Simulation summary

compound; space group; functional; remark; result; measured
CsZnCl3; C2/m; HSE06, on the structure from r2SCAN+rVV10, of the electrons alone, at long wavelengths; -; "HSE06 birefringence 0.050; refractive index from the HSE06 hybrid functional 1.623"; -
Ag2GaAlSe2S2; C2; DFT-HSE06; -; magnetization M 0.0 μB per atom; -
SrSi4O9; P321; DFT-r2SCAN; -; bulk modulus K 120 GPa; -
AgAl3As2Te2; P-4m2, #115; PBEsol, with HSE06's band energies; -; "density-of-states-mass-weighted electron mobility 140 cm²/(V s); μe ∥ c in a uniaxial crystal 20 cm²/(V s)"; -
ErCo2Si2; I4/mmm; DFT-r2SCAN; -; V/N 14 Å^3/atom; volume 14.56 Å³/atom (295 K, diffraction)
SiPN3; P2_1, #4; G0W0 from r2SCAN, before the exciton; -; calculated G₀W₀ quasiparticle gap (excitonic effects neglected) 6.72 eV; -
Cs2CaSe2; Ibam, #72; r2SCAN+rVV10; -; "calculated density 3.75 g cm⁻³; energy relative to competing phases 58 meV atom⁻¹; cohesive energy Ec 3.50 eV/atom"; -
L12 LuGa3; -; Ziman's formula (on r2SCAN's electron-phonon coupling, with PBEsol's spin-orbit correction); -; (1/ρ)(dρ/dT) of the phonon-limited resistivity at 300 K in r2SCAN with any SOC correction 0.351 % per K; -
(110)-oriented Na2HgO2 surface; I4/mmm, #139; r2SCAN+rVV10; -; E_surf 0.4 J/m2; -
Cu2CdSiTe2Se2; Fmm2; r2SCAN+rVV10; -; "calculated density 5.70 g cm⁻³; energy relative to competing phases 31 meV atom⁻¹; cohesive energy Ec 3.40 eV/atom"; -
(001)-oriented TaPt3 surface; Pmmn, #59; DFT-r2SCAN; -; E_surf 1.9 J/m2; -
Sr4Zr3TiO12; P-1; r2SCAN+rVV10; -; "calculated density 5.40 g cm⁻³; energy relative to competing phases 15 meV atom⁻¹; cohesive energy Ec 6.85 eV/atom"; -
orthorhombic Nd2TiO5; -; r2SCANh; 4f levels left out; calculated VBM–CBM gap 4.9 eV; -
BaTa2O6; Pbam, #55; DD-r2SCANH with spin-orbit coupling; -; calculated VBM–CBM gap 5.3 eV; BaTa2O6 (orthorhombic): band gap 4.1 eV
BiVO4; Pbcn; the Bethe-Salpeter equation (on r2SCAN's bands); -; "lowest singlet exciton binding energy from the Bethe–Salpeter equation 0.443 eV; E(S1) − E(T1) 156.5 meV; lowest bright exciton oscillator strength for optimally polarised light 2.33 per nm³; first bright exciton's total oscillator strength 0.78 per nm³; energy spacing from the lowest singlet exciton (S1) to the first nondark one 0.000 meV; energy separation from S1 to the first bright excitonic state 0.000 meV"; -
CrVMoO7; P-1, #2; r2SCAN+U; without scattering by spins; "BTE-calculated LTC along the a axis at 300 K using r2SCAN+U 3.03 W/mK; κ_lat,b (300 K, BTE, r²SCAN+U) 2.16 W/mK; phonon thermal conductivity in the c direction at 300 K from the BTE with r2SCAN+U force constants 2.32 W/mK; largest principal value of the r2SCAN+U BTE lattice thermal conductivity tensor at 300 K 3.11 W/mK; average lattice thermal conductivity of the isotopically pure crystal at 300 K (BTE, r2SCAN+U) 2.51 W/mK"; -
TaNbO2N2; P2_1, #4; DD-r2SCANH with spin-orbit coupling; -; lowest direct band-to-band transition energy minus band gap in DD-r2SCANH 0.18 eV; -
SrCuSF; P4/nmm, #129; DFT-HSE06; -; magnetization M 0.0 μB per atom; -
(310)-oriented ordered ScIn0.5Al0.5 surface; Fm-3m, #225; DFT-r2SCAN; -; vacuum work function 3.6 eV; -
HgGeS; P2_1/m, #11; DFT-HSE06; -; "electron mobility along the channel 749 cm²/(V s); POP scattering rate for electrons in the channel 26.9 per ps"; -
SrP6N12H4; Fmm2, #42; BSE on r2SCAN; -; "N K-edge linear dichroism 2.56 Mb; BSE core-exciton binding energy of the first N K-edge peak 0.1 eV"; -
Au3Hg7; C2/m, #12; DFT-r2SCAN; -; V/N 23 Å^3/atom; -
Zr3Ni4As4; Pm, #6; DFT-PBEsol; -; V/N 16 Å^3/atom; -
Mg2Ga2Te5; P-3m1; Boltzmann equation in r2SCAN+rVV10; -; "coherence fraction κC/(κP + κC) at 300 K from r2SCAN BTE calculations 3.49 %; max/min LTC anisotropy at 300 K (DFT-r2SCAN + BTE) 4.82; worst-direction phonon thermal conductivity kph at 300 K (Boltzmann transport, r2SCAN) 0.80 W/mK; average relative linewidth ⟨Γ/ω⟩ at 300 K from the r2SCAN phonon Boltzmann equation 2.76 %; directionally averaged κL at 300 K (r2SCAN, with vdW corrections for layers and chains) 2.83 W/mK"; -